Cr1 F2 in P2₁/c by PBE+U → V/N 14 A^3/atom; vs experiment: volume 12.96 Å³/atom (diffraction)
Hf1 O6 Ta2 in I4/mmm, (100) face, 3.5 Å film by revPBE → vacuum work function 2.9 eV
Pd3 Pt1 Si4 Zr4 in Pm by HSEsol → calculated energy separation between the highest filled and lowest empty states 0.000 eV
CsCl-type SrCd by PBEsol → electronic DOS in a window of about ±0.4 eV centered on the Fermi energy 0.717 states/eV per atom